Crystal, Symmetry, System, Theory, Remark, Result, lab value
CuBS2, I-42d, +1.12% shear strain between [110] and [001], Hartree-Fock, -, "calculated direct gap E_g,dir 9.382 eV", "CuBS2 (I-42d): optical gap 3.61 eV (at an unstated temperature, by diffuse reflectance, on a powder)"
ZrTiS2, "Pmma, orthorhombic", -, DFT (PBEsol), -, mean atomic volume 15.8 A^3/atom, -
Hf2ReRh, "P4/mmm, tetragonal", on the lattice of Hf2MnRh, DFT (r2SCAN), -, B_0 266 GPa, -
Nb7Co, "Im-3m, cubic", -, DFT (r2SCAN), -, magnetic moment per atom 0.07 Bohr magnetons per atom, -
Mn2FePtNi8, "Cm, monoclinic", -, DFT (PBEsol), -, lowest ω_opt(Γ) (< 0 if imaginary) 108.3 1/cm, -
SrLa3Mg4, P4/mmm, -, PET-OMat-S (machine-learned potential), -, mean atomic volume 32.4 A^3/atom, -
Ta2IrAl5, C2/m, -, optB88-vdW, -, N(E) within ~0.2 eV of E_F 0.527 states/eV per atom, -
Sc6In2CN, "P4/mmm, tetragonal", -, DFT (r2SCAN), -, B_0 108 GPa, -
Mn3Pd3Pt2Ni2, "P4mm, tetragonal", -, PET-OMat-S (machine-learned potential), -, single-crystal elastic constant C44 86.96 GPa; isotropic Poisson ratio (VRH) 0.346; longitudinal sound speed in the polycrystalline material 4.410 km s⁻¹; polycrystalline transverse sound velocity 2.140 km s⁻¹; elastic-constant Debye temperature T_D 296.7 K, -
CoGeO3, R32, spins ferromagnetic, LDA+U, -, magnetic moment per atom 0.60 Bohr magnetons per atom, -
PdAuAg2, P-3m1, -, DFT (r2SCAN), doubtful: the cell is unstable against strain in DFT, single-crystal elastic constant C11 83.94 GPa; single-crystal elastic constant C12 109.2 GPa; single-crystal elastic constant C13 75.89 GPa; single-crystal elastic constant C33 184.3 GPa; single-crystal elastic constant C44 37.17 GPa, -
NbF4 (niobium tetrafluoride), "I4/mmm, tetragonal", +3% biaxial strain in the (001) plane, r2SCAN+D3(BJ), -, mean atomic volume 13.9 A^3/atom, -